Computed values

1. solid solution of 15 mol% BAs in BP, Be-doped at a level of 10^19 cm⁻³, after growth at 880 °C with anion share 1: VASP (PBEsol with hybrid band edges) (remark: in holes, at the solubility limit) doping limit in cm⁻³ (log10) 17.60
2. orthorhombic TaMoS4 (tantalum molybdenum sulfide) (space group Pmma): r²SCAN crystallographic density Dx 5.71 g/cm^3, atomization energy per atom 5.31 eV per atom
3. hexagonal LaNi2 intermetallic (space group P6/mmm): GGA-PBE crystallographic density Dx 7.31 g/cm^3, energy above the lowest-energy combination of other phases 19 meV per atom, atomization energy per atom 4.90 eV per atom, D(EF) 1.30 per eV per atom
4. tetragonal NdRh2In7 intermetallic (space group I4/mmm), (001) facet: learned potential, on a structure that it relaxed and DFT didn't MLIP adsorption energy of CH3 at the MLIP-relaxed geometry, without DFT relaxation 0.88 eV
5. Ra3Y2O5Se (space group P4/mmm): r²SCAN magnetization M 0.00 μB/atom
6. monoclinic TaUO5F (space group P21/c): r2SCAN+rVV10 formation energy from the elements -3.23 eV per atom
7. 200 nm grain size Ag–1% Ge with Σ5(310) CSL boundaries: VASP (PBEsol) with Borisov's relation Ag grain-boundary diffusion activation energy at the post-anneal solute coverage 0.419 eV, segregation energy E_seg -0.279 eV
8. hexagonal NaNbO2 (sodium niobium oxide) (space group P63/mmc): r2SCAN+rVV10 cell volume per atom 10.8 Å^3/atom; vs experimental value: volume 11.01 Å³/atom (diffraction)
9. tetragonal indium antimonate (space group P-421m): HSE calculated minimum direct band gap 2.26 eV
10. monoclinic NbVO5 (niobium vanadium oxide) (space group Cm): r2SCAN+D4 formation energy from the elements -2.69 eV per atom
11. sudburyite (palladium monoantimonide) (space group P63/mmc), (10-10) facet: r2SCAN+rVV10 work function Φ 4.74 eV
12. tetragonal LiLaSnSb (lithium lanthanum tin antimonide) (space group P4/nmm): r2SCAN+rVV10 cell volume per atom 26.9 Å^3/atom
13. monoclinic Hf10N13 (hafnium nitride) (space group C2/m): r²SCAN cell volume per atom 13.2 Å^3/atom
14. monoclinic NiPdO4 (nickel palladium oxide) (space group P2/c), start: r²SCAN: GW (G₀W₀@r2SCAN) calculated E_gap 1.75 eV
15. 2H-BN voltage-blocking layer 10 µm thick with 5e16 cm-3 doping: Quantum ESPRESSO (PBE) breakdown voltage VB 1460 V, peak electric field at breakdown 6.28 MV/cm, impact ionization (II) threshold for holes 7.11 eV
16. Sr2CoFeO6 (space group I4/mmm): r2SCAN+U maximum on-site magnetic moment 3.29 μB, magnetization 0.72 T, magnitude of the spin polarisation P at the Fermi energy 65 %; vs experimental value: SrFe0.5Co0.5O3 (alloy, Pm-3m): saturation moment per atom 0.604 μB